DFT results

Calculations on Pd₃Au (I4/mmm, no. 139) (pressurized to 4 GPa) with HISS (remark: doubtful: it relaxed to a cell whose proportions differ from the given one's by over 8%) yield a theoretical band gap of 0.00 eV. Calculations on ScNb₂Al₄ (I4/mmm, no. 139) with WC yield a density of states within about 0.2 eV of the Fermi level of 0.475 states/eV per atom. Calculations on Nb₄C₂SeSTe₂ (Cm, no. 8) (+1.5% biaxial strain in (100), no Poisson relaxation) with optPBE-vdW yield a density of states within about 0.2 eV of the Fermi level of 0.198 states/eV per atom. With r²SCAN, we obtain for GaSn₃C₃N (Pm, no. 6) a volume of 14.9 Å³/atom. Calculations on Al₅P₄Sb (I4̄, no. 82) with r²SCAN yield a volume of 22.1 Å³/atom. With r²SCAN, we obtain for MgZn₄Se₃Te₂ (R3m, no. 160) a volume of 25.9 Å³/atom. With PET-OMat-S (machine-learned potential), we obtain for Cu2ZnHfS2Te2 (Fmm2) (at 4 GPa) (remark: without LO-TO splitting) a highest zone-center phonon frequency of 366 cm-1. With B1WC, we obtain for CuBi₂F₈ (C2/m, no. 12) a net magnetic moment of 0.09 μB/atom. Calculations on AgHg2BTe4 (I-4) with GGA-PBEsol yield a lowest optical phonon at the zone centre (negative if imaginary) of 19.96 cm⁻¹. With BLYP, we obtain for TiRh₂ (Cmmm, no. 65) ((001) plane strained biaxially by -0.5%) a volume of 15.2 Å³/atom. Calculations on Cu₃S₂ (R32, no. 155) with r2SCAN-L yield a density of states within about 0.2 eV of the Fermi level of 1.051 states/eV per atom. With WC, we obtain for HgInPTe (R3m, no. 160) a formation energy of -0.14 eV/atom. Calculations on AlNi₂Cu₃ (P6/mmm, no. 191) with PET-OMat-S (machine-learned potential) yield a shear modulus (Hill average) of 57.57 GPa, a Young's modulus (Hill average) of 152.4 GPa, an elastic constant C11 of 231.8 GPa, an elastic constant C12 of 127.1 GPa, an elastic constant C13 of 76.24 GPa and an elastic constant C33 of 272.2 GPa. Calculations on cadmium silicon diphosphide (I4̄2d, no. 122) (+1% [100] uniaxial strain) with r²SCAN yield a lowest optical phonon at the zone centre (negative if imaginary) of 69.49 cm⁻¹. Calculations on Cd₅STe₂Se₂ (P1, no. 1) with HSE yield a density of 5.469 g/cm³, a mean distance to the nearest neighbour of 2.647 Å, a lattice constant a of 6.260 Å, a lattice constant b of 7.660 Å, a lattice constant c of 7.656 Å and a mean distance from Te to its 4 nearest neighbours of 2.823 Å. With r²SCAN, we obtain for MgCd₂Zn₅O₈ (P3m1, no. 156) (remark: without LO-TO splitting) a highest zone-center phonon frequency of 615 cm-1. With r²SCAN, we obtain for TiCu5 (Cmmm) (on the lattice of TiPt5) a lowest optical phonon at the zone centre (negative if imaginary) of 77.62 cm⁻¹. Calculations on InGa2AlSb2As2 (Cm) (-1% uniaxial strain along [001]) with HSE yield a theoretical band gap of 0.92 eV. With optPBE-vdW, we obtain for Ra₃CaO₄ (Cmmm, no. 65) an elastic Debye temperature of 248.7 K. Calculations on CaYSeS (R3m, no. 160) (under +2.4% shear between [0001] and [11̄00]) with GGA-PBEsol yield a density of states within about 0.2 eV of the Fermi level of 0.343 states/eV per atom, a mean Fermi velocity of 6.345 10⁵ m/s, an energy relative to the unstrained cell of 2.613 meV/atom and a shear stress of 1.566 GPa. Calculations on TiTa2Si2 (P4/mbm) with r²SCAN yield a volume of 15.3 Å³/atom. Calculations on AgLaZnIn₂ (I4mm, no. 107) (keeping the MgLaZnIn₂ lattice) with vdW-DF3-opt1 yield a density of states within about 0.2 eV of the Fermi level of 0.521 states/eV per atom. With GGA-PBEsol, we obtain for Mn₂CoIn (F4̄3m, no. 216) (-1.5% biaxial strain in (111), no Poisson relaxation) (remark: not the ground state) a net magnetic moment of 1.85 μB/atom. When unstrained Mn2CoIn (F-43m) is measured, the saturation moment per atom is 0.475 μB (polycrystal, 5 K, SQUID). Calculations on AuCuIn₄ (P4/mmm, no. 123) with LDA yield a density of states within about 0.4 eV of the Fermi level of 0.338 states/eV per atom.